Computed values

In4ZnCdO8 (F-43m, #216), +1.5% [001] uniaxial strain | DFT-PBEsol | cell volume per atom: 13.6 Å^3/atom
SnTiS3Se (P3m1, #156), (0001) plane strained biaxially by +0.8% | PBE+D3(BJ) | cell volume per atom: 21.4 Å^3/atom
Sn8AuNi (C222, #21) | PW91 | cell volume per atom: 25.3 Å^3/atom
ordered Ge0.75Si0.25 (R3m, #160), (0001) plane strained biaxially by -2.25% | Tersoff (force field) | cell volume per atom: 21.2 Å^3/atom
h-BN (P63/mmc, #194), +2% [1-100] uniaxial strain | DFT (LDA) | cell volume per atom: 8.9 Å^3/atom; vs experiment: unstrained BN (P63/mmc): volume = 9.04 Å³/atom (diffraction)
GeSi2N4 (Pm, #6) | PET-OMat-S+D3(BJ) (machine-learned potential) | cell volume per atom: 11.1 Å^3/atom
ordered W0.5Mo0.5Te2 (Cm, #8), at 1 GPa | DFT (LDA) | cell volume per atom: 24.0 Å^3/atom
Si3Ge2Sn (P3m1, #156), (10-10) plane strained biaxially by +1.2% | DFT-PBEsol | cell volume per atom: 23.4 Å^3/atom
Mg2TiGeO6 (R3), +1.2% biaxial strain in the (0001) plane | DFT-PBEsol | cell volume per atom: 10.2 Å^3/atom
Pd2SnLa (P4/mmm, #123) | PET-MAD-S 1.6 (machine-learned potential) | cell volume per atom: 21.4 Å^3/atom
InCuCs2I6 (Fm-3m, #225) | DFT-r2SCAN | cell volume per atom: 39.8 Å^3/atom
novgorodovaite (CaCH2O3Cl), (001) plane strained biaxially by -1% | PET-OMat-S+D3(BJ) (machine-learned potential) | cell volume per atom: 11.6 Å^3/atom; vs experiment: unstrained CaCH2O3Cl (C2/m): volume = 11.88 Å³/atom (diffraction)
AlGaIn2O6 (R3, #146), (0001) plane strained biaxially by +0.8% | DFT-PBE | cell volume per atom: 11.1 Å^3/atom
GePbCSn (P3m1, #156), at 1 GPa | rev-vdW-DF2 | cell volume per atom: 22.6 Å^3/atom
antiperovskite Mn3GaC (Pm-3m) | DFT (LDA) | cell volume per atom: 10.4 Å^3/atom; vs experiment: volume = 11.83 Å³/atom (diffraction)
WSnO5 (I4mm, #107) | MACE-MPA-0 (machine-learned potential) | cell volume per atom: 19.4 Å^3/atom
Ni2PdCo (Pmm2, #25) | PET-OMat-S (machine-learned potential) | cell volume per atom: 12.1 Å^3/atom
Zn2CdSSe2 (P3m1, #156) | PET-OMat-S (machine-learned potential) | cell volume per atom: 24.4 Å^3/atom
ReWTa2Zr2 (C2/m, #12) | DFT-r2SCAN | cell volume per atom: 19.0 Å^3/atom
Cd6S3Se2Te (Cm), +0.5% uniaxial strain along [100] | DFT (LDA) | cell volume per atom: 26.6 Å^3/atom
Si4C3Ge (Cm) | optB88-vdW | cell volume per atom: 13.0 Å^3/atom
AlGe2TaO6 (Fm-3m, #225), at 2 GPa | PET-MAD-S 1.6 (machine-learned potential) | cell volume per atom: 11.2 Å^3/atom
Sn8CuCo (C222, #21) | DFT-PBEsol | cell volume per atom: 22.4 Å^3/atom
V6Cu2CO (P4/mmm), -1.5% biaxial strain in the (001) plane | PET-OMAD-S (machine-learned potential) | cell volume per atom: 11.3 Å^3/atom